Calculated properties

| crystal | space group | case | method | result | experiment |
|---|---|---|---|---|---|
| GeKNbO6Sr | F-43m, #216 | temperature: 300 | r2SCAN meta-GGA | lattice thermal conductivity along the c axis at room temperature (BTE, r2SCAN) 8.94 W/(m K) | - |
| ZrNb5C5 | C2/m | - | r2SCAN meta-GGA | bulk modulus K 259 GPa | - |
| B6O | R-3m, #166 | - | r2SCAN meta-GGA | ΔEf -0.75 eV atom⁻¹ | - |
| Mg3O11Ta6 | P-3m1, #164 | - | r2SCAN meta-GGA | modulus of rigidity (G) 101 GPa; E 260 GPa | - |
| CaMgTe2(10-14) surface | R-3m, #166 | - | r2SCAN+rVV10 | surface energy γ 0.42 J/m² | - |
| O8Pd3Ru(0001) surface | R-3m, #166 | - | r2SCAN meta-GGA | surface energy γ 1.04 J/m² | - |
| SeTi | R-3m, #166 | - | r2SCAN meta-GGA | magnetic moment 0.00 Bohr magnetons per atom | - |
| InTe | R3m | temperature: 300 | r2SCAN+rVV10 | lattice thermal conductivity along the c axis at room temperature (BTE, r2SCAN) 1.13 W/(m K) | InTe (I4/mcm): thermal conductivity 1.2 W/(m K) (single crystal, along c, 300 K, less the electrons' part, PPMS thermal transport option) |